Calculated properties

Compound; Symmetry; Functional; Mean atomic volume [Å³ per atom]; measured
sulvanite Cu3VS4; P-43m; RPBE; 21.1; volume 19.59 Å³/atom (diffraction)
β-selenium tetrachloride; -; r2SCANh; 29.0; volume 27.18 Å³/atom (diffraction)
tetragonal PWO; -; PBE; 15.7; volume 14.91 Å³/atom (1 K, diffraction)
orthorhombic samarium orthoaluminate; -; BEEF-vdW; 10.8; volume 10.46 Å³/atom (diffraction)